{"compound": "rhombohedral Ba3Y4O9", "space_group": "#146", "measured": "band gap 5.59 eV (powder, diffuse reflectance)", "method": "DFT (PBEsol)", "calculated E_g (direct) [eV]": 3.72}
{"compound": "orthorhombic Cd4OS3", "space_group": "#31", "method": "HSE06 hybrid DFT", "calculated E_g (direct) [eV]": 1.77}
{"compound": "orthorhombic SrTeO3", "space_group": "#60", "measured": "SrTeO3 (phase not stated): density 4.82 g/cm³", "method": "HSE06 hybrid DFT", "calculated E_g (direct) [eV]": 4.60, "mass per unit volume [g/cm^3]": 4.45, "energy relative to competing phases [meV per atom]": 14}
{"compound": "triclinic Rb2I4O11", "space_group": "#1", "method": "HSE06 hybrid DFT", "calculated E_g (direct) [eV]": 4.39, "bandgap calculated with spin–orbit coupling (SOC) [eV]": 4.33, "mass per unit volume [g/cm^3]": 4.32, "energy relative to competing phases [meV per atom]": -2}
{"compound": "cubic TaNS", "space_group": "#198", "method": "HSE06 hybrid DFT", "calculated E_g (direct) [eV]": 3.09, "bandgap calculated with spin–orbit coupling (SOC) [eV]": 2.37, "mass per unit volume [g/cm^3]": 8.89, "energy relative to competing phases [meV per atom]": 98}
{"compound": "cubic (SF3)(BF4)", "space_group": "#197", "method": "HSE06 hybrid DFT", "calculated E_g (direct) [eV]": 7.89}
{"compound": "trigonal CaAl2C2", "space_group": "#164", "method": "HSE06 hybrid DFT", "calculated E_g (direct) [eV]": 2.76}
{"compound": "cubic Ba4ZnGa12Ge4P6", "space_group": "#217", "method": "HSE06 hybrid DFT", "calculated E_g (direct) [eV]": 1.35}
{"compound": "orthorhombic Zn3WN4", "space_group": "#31", "measured": "band gap 4.0 eV (powder, diffuse reflectance)", "method": "HSE06 hybrid DFT", "calculated E_g (direct) [eV]": 4.04, "bandgap calculated with spin–orbit coupling (SOC) [eV]": 3.83, "mass per unit volume [g/cm^3]": 7.36, "energy relative to competing phases [meV per atom]": -126}
{"compound": "cubic Mg2W3O8", "space_group": "#198", "method": "HSE06 hybrid DFT", "calculated E_g (direct) [eV]": 2.45, "bandgap calculated with spin–orbit coupling (SOC) [eV]": 2.34}
{"compound": "monoclinic ordered Hf0.5Zr0.5O2", "space_group": "#4", "method": "HSE06 hybrid DFT", "calculated E_g (direct) [eV]": 5.85, "bandgap calculated with spin–orbit coupling (SOC) [eV]": 5.68}
{"compound": "orthorhombic CuFeO2", "space_group": "#33", "method": "r2SCAN+U", "calculated E_g (direct) [eV]": 1.18}
{"compound": "orthorhombic GdTiTaO6", "space_group": "#33", "method": "r2SCAN+U", "calculated E_g (direct) [eV]": 3.71}
{"compound": "FeSe", "space_group": "I-4m2", "measured": "FeSe (P4/nmm): density 6.7 g/cm³ (300 K)", "method": "r2SCANh", "calculated E_g (direct) [eV]": 2.11, "mass per unit volume [g/cm^3]": 4.83, "energy relative to competing phases [meV per atom]": 10}
{"compound": "orthorhombic ordered ZnAs0.5P0.5", "space_group": "#19", "method": "HSE06 hybrid DFT", "calculated E_g (direct) [eV]": 1.59}
{"compound": "BaMgPd2O6", "space_group": "P-31m", "method": "HSE06 hybrid DFT", "calculated E_g (direct) [eV]": 3.66}
{"compound": "orthorhombic ordered In0.5Al0.5F2", "space_group": "#26", "method": "HSE06 hybrid DFT", "calculated E_g (direct) [eV]": 3.87}
{"compound": "tetragonal Tl2In4Ga4Te19", "space_group": "#81", "method": "HSE06 hybrid DFT", "calculated E_g (direct) [eV]": 1.56}
{"compound": "BaCaCd2Sn2P4", "space_group": "R3m", "method": "r2SCANh", "calculated E_g (direct) [eV]": 0.59, "mass per unit volume [g/cm^3]": 5.05, "energy relative to competing phases [meV per atom]": 34}
{"compound": "8H-SiC", "space_group": "P63mc", "measured": "SiC (3C, F-43m): smallest direct gap 6.0 eV (298 K)", "method": "r2SCAN meta-GGA", "calculated E_g (direct) [eV]": 3.27}
{"compound": "monoclinic CdZn3(CN2)4", "space_group": "#5", "method": "HSE06 hybrid DFT", "calculated E_g (direct) [eV]": 4.07}
{"compound": "β-CuSCN", "space_group": "R3m", "measured": "CuSCN (orthorhombic, Pbca): density 2.98 g/cm³; CuSCN (rhombohedral beta-CuSCN, R3m): smallest direct gap 3.84 eV (film, UV-vis absorption)", "method": "HSE06 hybrid DFT", "calculated E_g (direct) [eV]": 3.67, "mass per unit volume [g/cm^3]": 2.81, "energy relative to competing phases [meV per atom]": 257}
{"compound": "perovskite BaHfS3", "method": "HSE06 hybrid DFT", "calculated E_g (direct) [eV]": 2.04}
{"compound": "cubic Cu3VSe4", "space_group": "#215", "method": "HSE06 hybrid DFT", "calculated E_g (direct) [eV]": 2.01}